DFT-PBEsol run on VSn2 [P6_422, hexagonal] finished: cell volume per atom = 19 Å³/atom [observed: VSn2 (Fddd): volume = 20.24 Å³/atom (diffraction)]
DFT-PBEsol run on Hf2Ti2P5 [C2/m] finished: cell volume per atom = 18 Å³/atom
DFT (r2SCAN) run on MgPo [F-43m, cubic] finished: cell volume per atom = 37 Å³/atom
MACE-MPA-0 (machine-learned potential) run on ordered Hf0.2Zr0.8Zn [P4/mmm, tetragonal] finished: cell volume per atom = 18 Å³/atom
CHGNet 0.3.0 (machine-learned potential) run on Pb2UCoO6 [Fm-3m] finished: cell volume per atom = 14 Å³/atom
DFT-PBEsol run on VPt4Pd2 [C2/m] finished: cell volume per atom = 14 Å³/atom
SevenNet-0 (machine-learned potential) run on ThCr2Si2-type SrRh2As2 finished: cell volume per atom = 21 Å³/atom
PET-OMAD-S (machine-learned potential) run on KCl finished: cell volume per atom = 30 Å³/atom [observed: volume = 31.15 Å³/atom (diffraction)]
DFT-PBEsol run on CaIn2Ge2 [P-3m1, trigonal] finished: cell volume per atom = 24 Å³/atom
r2SCAN+SOC run on Y6Bi3TeSe2 [C2/m, monoclinic] finished: cell volume per atom = 28 Å³/atom
DFT (r2SCAN) run on WPd6In [P4/mmm, tetragonal] finished: cell volume per atom = 15 Å³/atom
PET-OMat-S (machine-learned potential) run on K2MnI2Cl4 [I4/mmm, tetragonal] finished: cell volume per atom = 32 Å³/atom
SCAN run on cubic VN finished: cell volume per atom = 9 Å³/atom [observed: volume = 8.82 Å³/atom (293 K, diffraction)]
DFT (r2SCAN) run on K4Ta3BiO12 [Im-3m, cubic] finished: cell volume per atom = 13 Å³/atom
PET-OMAD-S+D3(BJ) (machine-learned potential) run on W2S3Te [C2/m] finished: cell volume per atom = 18 Å³/atom
HISS run on Ta3RhPt2 [P4/mmm, tetragonal] finished: cell volume per atom = 16 Å³/atom
DFT (r2SCAN) run on TaAu4 [I4/m, tetragonal] finished: cell volume per atom = 17 Å³/atom
OFR2 run on Ge3Se5O [P1, triclinic] finished: cell volume per atom = 24 Å³/atom
DFT-PBEsol run on TaVSi2As2 [P4mm] finished: cell volume per atom = 15 Å³/atom
MACE-MPA-0 (machine-learned potential) run on CsNa2TaSe3S [Cm, monoclinic] finished: cell volume per atom = 34 Å³/atom
DFT (r2SCAN) run on MgZnIn2As2Se2 [Pm] finished: cell volume per atom = 27 Å³/atom
MACE-MPA-0 (machine-learned potential) run on FeCo3Pt4Ni6 [Pm, monoclinic] finished: cell volume per atom = 13 Å³/atom
DFT (r2SCAN) run on Cs2AgCuBr6 [I4/mmm, tetragonal] finished: cell volume per atom = 32 Å³/atom
DFT-PBEsol run on La3Au3Al4Ga2 [Cm, monoclinic] finished: cell volume per atom = 22 Å³/atom
DFT (r2SCAN) run on TaMo3Ir8Co4 [Cm, monoclinic] finished: cell volume per atom = 14 Å³/atom
r2SCAN+rVV10 run on MoO3-II [P21/m] finished: cell volume per atom = 12 Å³/atom [observed: MoO3 (Pnma): volume = 12.68 Å³/atom (293 K, diffraction)]
DFT-PBEsol run on TiTa5Ni2 [P-4m2] finished: cell volume per atom = 16 Å³/atom
DFT-PBEsol run on SrAg2SeTe [P3m1, trigonal] finished: cell volume per atom = 26 Å³/atom
DFT-PBEsol run on Pd4PtAg3 [Pm, monoclinic] finished: cell volume per atom = 15 Å³/atom
PET-MAD-S 1.6 (machine-learned potential) run on Nb3VRh4In2 [Amm2] finished: cell volume per atom = 16 Å³/atom
rev-vdW-DF2 run on BiSe2 [P-1, triclinic] finished: cell volume per atom = 29 Å³/atom
DFT-PBEsol run on Ru5CoAl6 [Cmmm, orthorhombic] finished: cell volume per atom = 13 Å³/atom